Calculated properties

crystal  symmetry  system  expt.  method  remark  result
Ti5WRe4  P4/mmm  at 4 GPa  -  r²SCAN+SOC  -  density of states within about 0.2 eV of the Fermi level 0.959 states/eV per atom
Eu2H3Cl  No. 164  -  -  hybrid DFT (HSE06)  -  volume 16 Å³ per atom
B2PN  No. 122  -  -  hybrid DFT (HSE06)  -  calculated smallest direct gap 3.334 eV; shear modulus (Hill average) 241.9 GPa; Young's modulus (Hill average) 550.3 GPa; elastic constant C11 526.2 GPa; elastic constant C12 116.1 GPa; elastic constant C13 124.7 GPa
infinite-layer SrCuO2  -  at 4 gigapascals  SrCuO2 (phase not stated) at ambient pressure: optical gap 1.8 eV (charge-transfer gap)  HSE12s+SOC  -  calculated band gap 0.0 eV
Zn3Hg5Se4Te4  P3m1  Cm order with 50% unlike pairs  -  Stillinger-Weber (force field)  -  volume 29 Å³ per atom
FeCu12In3  P4/mmm  +4.5% uniaxial strain along [100]  -  hybrid DFT (HSE06)  -  net moment 0.2 μB per atom
C14H10N4O4  No. 2  at 1 gigapascals  C14H10N4O4 (P-1) at ambient pressure: volume 10.53 Å³/atom (298 K, diffraction)  rVV10  -  volume 10 Å³ per atom
La4PTe3  No. 166  -  -  HSE12s  -  density of states within about 0.2 eV of the Fermi level 0.428 states/eV per atom
MgAg2GeSe4  C2  -  -  DFT (r2SCAN)  -  density 5.059 g/cm³; mean distance to the nearest neighbour 2.472 Å
La2Zr2O7  No. 12  biaxially strained by +3% in the (001) plane, cell otherwise fixed  -  DFT (r2SCAN)  doubtful  hole mass (harmonic mean over directions) 1.977 m_e
CuAl2O4 spinel  -  -0.5% strain applied along the [111] axis  -  DFT-PBEsol  -  net moment 0.1 μB per atom
InAl3BP5  R3m  -  -  hybrid DFT (HSE06)  -  calculated smallest direct gap 1.080 eV; median energy of the optical transitions 5.680 eV